First-principles data

At the HSEsol level, the (11-20) facet of ordered HgSe0.5Te0.5 (P3m1, #156) (9.1 Å film) shows a conduction band minimum below the vacuum level of 4.56 eV.
At the LDA level, neutral H_i in anti-PbCl2-type Rb2S (24-atom cell, S-rich) (remark: doubtful: it includes the strain energy of another functional's geometry) shows an E_f of 1.27 eV.
At the PET-OMAD-S (machine-learned potential) level, neutral V_Al in AlBSb2 (R3m, #160) (28-atom cell, from the pure elements) shows an E_f of 0.70 eV.
According to HSE06, the (110) facet of zinc-blende GaP (9.6 Å film) has an E_vac − E_VBM of 5.79 eV. When it is measured, the ionisation energy is 5.95 eV ((110) face).
At the r2SCAN level, the (101) facet of PaBr4 (I41/amd, #141) (11.8 Å film) shows a largest on-site spin moment of 0.924 μB.
According to PBE0@PBE, Sn3SSe5 (P31m, #157) has a calculated bandgap of 2.14 eV. Measurements on Sn3SSe5 (alloy, P-3m1) find an optical gap of 1.41 eV (300 K, piezoreflectance).
At the PW91 level, alpha-quartz SiO2 (P3221) (remark: doubtful: it includes the strain energy of another functional's geometry) shows a heat of formation of -2.75 eV/atom. Experiment gives SiO2 (P3221) a formation enthalpy of -911 kJ/mol (α-quartz, 298 K).
According to WC, neutral H_i in R8 Si (32-atom cell, from the pure elements) has an E_f of 0.62 eV.